{"formula": "Ga6Te3SeS2", "case": "isolated sheet", "xc": "HSE06", "calculated largest energy gap near the Fermi level [eV]": 1.945, "calculated energy gap between occupied and unoccupied states [eV]": 1.945}
{"formula": "In3GaSe3S", "sg": "P3m1", "case": "Cd substituting for In (next to 1 In and 3 S), 16.7% Cd", "xc": "r2SCAN+D3(BJ)", "calculated largest energy gap near the Fermi level [eV]": 0.391, "calculated energy gap between occupied and unoccupied states [eV]": 0.000}
{"formula": "trigonal In2GaAl3N6", "sg": "No. 156", "case": "point defect Se_N (site 6 of 6), 1 in 18", "xc": "r²SCAN", "calculated largest energy gap near the Fermi level [eV]": 1.312, "calculated energy gap between occupied and unoccupied states [eV]": 0.000}
{"formula": "MnTe", "sg": "Cmc21", "xc": "HSEsol", "calculated largest energy gap near the Fermi level [eV]": 2.745, "calculated energy gap between occupied and unoccupied states [eV]": 2.745, "largest atomic spin magnetic moment [μ_B]": 4.392, "measured": "MnTe (NiAs type, P63/mmc): band gap 1.3 eV (bulk crystal), ordered moment 5 μB (for Mn)"}
{"formula": "trigonal Ga4Te2SeS", "sg": "No. 156", "case": "point defect Si_Ga (site 1 of 4), 1 in 16", "xc": "PBE+D3(BJ)", "calculated largest energy gap near the Fermi level [eV]": 0.390, "calculated energy gap between occupied and unoccupied states [eV]": 0.000}
{"formula": "monoclinic InAl2PAs2", "sg": "No. 8", "case": "neutral point defect Al_In, 30-atom cell", "xc": "r2SCAN+D3(BJ)", "calculated largest energy gap near the Fermi level [eV]": 1.912, "calculated energy gap between occupied and unoccupied states [eV]": 1.912}
{"formula": "LiGaSSe", "sg": "Pmn21", "case": "Pb substituting for Ga, 1 in 8", "xc": "GGA-PBEsol", "calculated largest energy gap near the Fermi level [eV]": 0.805, "calculated energy gap between occupied and unoccupied states [eV]": 0.000}
{"formula": "ordered GeS0.5Se0.5", "case": "neutral point defect Se_Ge (next to 1 S and 2 Se) in a sheet, 32-atom cell", "xc": "GGA-PBE", "calculated largest energy gap near the Fermi level [eV]": 0.472, "calculated energy gap between occupied and unoccupied states [eV]": 0.000}
{"formula": "tetragonal CdS", "sg": "No. 119", "case": "under +2% of biaxial strain in the (001) plane", "xc": "optB88-vdW", "calculated largest energy gap near the Fermi level [eV]": 0.801, "calculated energy gap between occupied and unoccupied states [eV]": 0.801, "measured": "unstrained CdS (wurtzite, P63mc): band gap 2.42 eV (at Γ)"}
{"formula": "trigonal InAlAsP", "sg": "No. 156", "case": "neutral point defect P_Al, 36-atom cell", "xc": "HSE06@PBE", "calculated largest energy gap near the Fermi level [eV]": 0.718, "calculated energy gap between occupied and unoccupied states [eV]": 0.718}
{"formula": "15R-SiC", "xc": "GGA-PBEsol", "calculated largest energy gap near the Fermi level [eV]": 1.838, "calculated energy gap between occupied and unoccupied states [eV]": 1.838, "measured": "band gap 2.9 eV (15R, indirect)"}
{"formula": "hexagonal WS2", "sg": "No. 194", "case": "neutral point defect Vac_S, 24-atom cell", "xc": "LAK", "calculated largest energy gap near the Fermi level [eV]": 0.564, "calculated energy gap between occupied and unoccupied states [eV]": 0.564, "measured": "undoped WS2 (2H, P63/mmc): band gap 1.35 eV"}
{"formula": "monoclinic Lu2TaNbO8", "sg": "No. 3", "case": "neutral point defect Ta_Lu (site 1 of 2), 24-atom cell", "xc": "GGA-PBE", "calculated largest energy gap near the Fermi level [eV]": 3.298, "calculated energy gap between occupied and unoccupied states [eV]": 0.000}
{"formula": "half-Heusler ScPdSb", "case": "point defect Ti_Sc, 1 in 8", "xc": "GGA-PBEsol", "remark": "doubtful", "calculated largest energy gap near the Fermi level [eV]": 0.366, "measured": "undoped ScPdSb (F-43m): band gap 0.23 eV"}
{"formula": "tetragonal Ba2ZrSnO6", "sg": "No. 123", "case": "point defect Sb_Sn, 1 in 4", "xc": "rev-vdW-DF2", "remark": "doubtful", "calculated largest energy gap near the Fermi level [eV]": 1.038, "measured": "undoped BaZr0.5Sn0.5O3 (alloy, Pm-3m): band gap 4.2 eV (UV-vis diffuse reflectance at room temperature)"}
{"formula": "trigonal Cd3Be3S5Se", "sg": "No. 156", "xc": "HSE06", "calculated largest energy gap near the Fermi level [eV]": 2.724, "calculated energy gap between occupied and unoccupied states [eV]": 2.724}
{"formula": "rhombohedral ordered In0.4Ga0.6As", "sg": "No. 160", "xc": "HSE06", "calculated largest energy gap near the Fermi level [eV]": 0.321, "calculated energy gap between occupied and unoccupied states [eV]": 0.321, "measured": "In0.4Ga0.6As (alloy, F-43m): band gap 0.9 eV (polycrystal, direct, n-type, extrapolated to 0 K, optical absorption)"}
{"formula": "Zn5S3Se2", "sg": "R3m", "case": "Ga substituting for Zn (site 2 of 5), 20% Ga", "xc": "GGA-PBEsol", "calculated largest energy gap near the Fermi level [eV]": 0.447, "calculated energy gap between occupied and unoccupied states [eV]": 0.000}
{"formula": "tetragonal CuAlGe2P4", "sg": "No. 82", "case": "point defect Sn_Al, 1 in 4", "xc": "GGA-PBE", "calculated largest energy gap near the Fermi level [eV]": 0.361, "calculated energy gap between occupied and unoccupied states [eV]": 0.000}
{"formula": "cubic CoSbS", "sg": "No. 198", "xc": "r²SCAN", "calculated largest energy gap near the Fermi level [eV]": 0.852, "calculated energy gap between occupied and unoccupied states [eV]": 0.852, "measured": "CoSbS (Pbca): band gap 0.62 eV (single crystal, 10 K, absorption edge in optical conductivity)"}
{"formula": "monoclinic Zn5S3SeTe", "sg": "No. 8", "case": "neutral point defect Vac_S (site 3 of 3), 30-atom cell", "xc": "PBE0@PBE", "calculated largest energy gap near the Fermi level [eV]": 1.448, "calculated energy gap between occupied and unoccupied states [eV]": 1.448}
{"formula": "alpha-Li3N", "case": "neutral point defect Li_i, 32-atom cell", "xc": "PBE+D3(BJ)", "remark": "doubtful", "calculated largest energy gap near the Fermi level [eV]": 0.727, "measured": "undoped Li3N (P6/mmm): band gap 2.2 eV (300 K)"}
{"formula": "Si2TeS3", "sg": "C2", "case": "neutral S-on-Te antisite, 36-atom cell", "xc": "PBE0", "calculated largest energy gap near the Fermi level [eV]": 4.007, "calculated energy gap between occupied and unoccupied states [eV]": 4.007}
{"formula": "Mg2CdZn2O5", "sg": "Cm", "case": "neutral Cd-on-Zn antisite (site 1 of 2), 30-atom cell", "xc": "HSE06@PBE", "calculated largest energy gap near the Fermi level [eV]": 2.162, "calculated energy gap between occupied and unoccupied states [eV]": 2.162}